{"compound": "tetragonal Sn₂Pt₅Ir", "space_group": "#107", "method": "r2SCAN", "formation energy from the elements [eV atom⁻¹]": -0.20}
{"compound": "fourfold vacancy beside Hf and Al in Y2O3 at Δμ(O) = −2 eV", "method": "VASP (PBEsol, Makov-Payne)", "trap depth E_t for the first electron [eV]": 1.82, "lattice relaxation energy for the first electron [eV]": 0.893, "vertical excitation energy of the first trapped electron to the conduction band edge [eV]": 2.71, "defect correlation energy U [eV]": 0.625}
{"compound": "rhombohedral Cu₂Ba₃Li₃P₂ (0001) surface", "space_group": "#160", "method": "PET-MAD (on structures that it relaxed, not DFT)", "E_a(N₂(g) dissociative adsorption, MLIP//MLIP) [eV]": 1.23, "activation energy for N₂* dissociation (ML potential energies and geometries) [eV]": 1.75}
{"compound": "tetragonal Ag₂KSi₂ (100) surface", "space_group": "#139", "method": "PBE", "work function Φ [eV]": 3.68}
{"compound": "CoCuGa", "space_group": "P2/m", "system": "(001) surface", "method": "RPBE", "RPBE ΔE_ads(*H) [eV]": -0.33}
{"compound": "trigonal TiTeSe", "space_group": "#156", "method": "r²SCAN+D4", "theoretical density [g/cm^3]": 5.49, "density of states at the Fermi level [per eV per atom]": 0.34, "experiment": "TiTeSe (CdI2 type, P-3m1): density = 5.79 g/cm³ (X-ray diffraction)"}
{"compound": "cubic perovskite CsCaF3", "space_group": "Pm-3m", "method": "r²SCAN+rVV10", "magnetic moment [μB/atom]": 0.00}
{"compound": "β-SrCN2", "space_group": "R-3m", "method": "r²SCAN+rVV10", "formation energy from the elements [eV atom⁻¹]": -1.01, "experiment": "SrCN2 (phase not stated): formation enthalpy = -72.5 kcal/mol (298 K)"}
{"compound": "tetragonal Co₂EuAs₂", "space_group": "#139", "method": "r2SCAN", "theoretical density [g/cm^3]": 8.29, "formation energy with respect to competing phases [meV atom⁻¹]": -36, "E_coh [eV atom⁻¹]": 4.13, "density of states at the Fermi level [per eV per atom]": 0.52}
{"compound": "CoSn-type PbRh", "method": "PBE", "atomic volume [Å³ per atom]": 21.6, "experiment": "volume = 20.61 Å³/atom (diffraction)"}
{"compound": "BaTh2Au2", "space_group": "I4/mmm", "system": "(001) surface, another cut", "method": "r2SCAN", "specific surface energy [J/m2]": 0.93}
{"compound": "wurtzite (2H) Al₃GaN₄ layer 20 µm thick with a dopant density of 4 × 10^15 cm^-3", "method": "PBEsol", "mixing enthalpy ΔH_mix relative to the binaries [meV atom⁻¹]": 4.5}
{"compound": "tetragonal Ir₄Lu₃Ba (001) surface", "space_group": "#123", "method": "r2SCAN", "specific surface energy [J/m2]": 0.47}
{"compound": "KNO2", "space_group": "P21/c", "method": "r2SCAN", "E_ST(h⁺) [eV]": 1.47, "STH level depth [eV]": 3.04}
{"compound": "CuI (dopant: Li, doping density: 10^19.5/cm³, growth: 350 °C at anion share 0.8)", "method": "HSE (33% exact exchange) with PBEsol spin-orbit shift", "acceptor level above the valence band maximum [eV]": 0.150}
{"compound": "NdSeF", "space_group": "P4/nmm", "method": "r2SCAN", "formation energy from the elements [eV atom⁻¹]": -3.23}